[PET-MAD-S 1.6 (machine-learned potential)] ScAuSi [P-6m2]: volume = 17.7 A^3/atom [measured: volume 17.42 Å³/atom (diffraction)]